## ScF3 [P-3m1]
DFT (r2SCAN) results
modulus of rigidity (G): 49 GPa
modulus of elasticity in tension: 128 GPa

## UCr2O6 [P42/mnm]
r²SCAN+U results
atomic volume: 11.4 Å3/atom
measured: UCr2O6 (P-31m): volume 11.07 Å³/atom (diffraction)

## AgSbO3 [Pn-3]
DFT (r2SCAN) results
bulk modulus K: 98 GPa

## Bi2CoO5 [P21]
r²SCAN+U+rVV10 results
atomic volume: 12.9 Å3/atom

## Mn4B6O12Te [I-43m], (110) surface
r²SCAN+U results
surface energy σ: 0.95 J/m2

## GaMn2Si [P21]
DFT (r2SCAN) results
volumetric mass density: 6.47 g/cc
decomposition energy (negative if stable): 116 meV/atom
cohesive energy Ec: 3.68 eV per atom
density of states at the Fermi energy: 0.43 per eV per atom

## AlZn4AuAgPd3 [P4mm]
r²SCAN+rVV10 results
modulus of rigidity (G): 31 GPa
modulus of elasticity in tension: 86 GPa

## Al2Sb [I4/mmm], NM calculation
DFT (r2SCAN) results
volumetric mass density: 4.23 g/cc
cohesive energy Ec: 3.01 eV per atom
density of states at the Fermi energy: 0.379 per eV per atom

## Fe2Pd3CuAl6 [P4/mmm], (106) surface
DFT (r2SCAN) results
workfunction: 4.76 eV

## Ruddlesden–Popper Cr3Sr4O10
DFT (r2SCAN) results
formation enthalpy: -2.73 eV per atom

## NiW3 [P4/mmm]
DFT (r2SCAN) results
volumetric mass density: 17.41 g/cc
decomposition energy (negative if stable): 44 meV/atom
cohesive energy Ec: 7.12 eV per atom
density of states at the Fermi energy: 0.36 per eV per atom

## NiCdMgCa4S7 [R3m]
DFT (r2SCAN) results
net magnetic moment μ: 0.00 μB per atom

## TiEr2S5 [C2/c]
r²SCAN+rVV10 results
remark: 4f moments left out
net magnetic moment μ: 0.00 μB per atom

## Mg3GeO5 [P-1], no spin
r²SCAN+U results
formation enthalpy: -2.69 eV per atom

## SnTeO4 [I4/mcm]
r²SCAN+rVV10 results
net magnetic moment μ: 0.00 μB per atom

## full-Heusler TiCo2Si, double counting: fixed, bands: r2scan, kelvin: 600
r²SCAN+DMFT at 600 K with a fixed double counting results
share of the density of states projected onto magnetic ions at the poorer gap edge in dynamical mean-field theory (0 if there is no gap or a wide band sets it): 0.00 %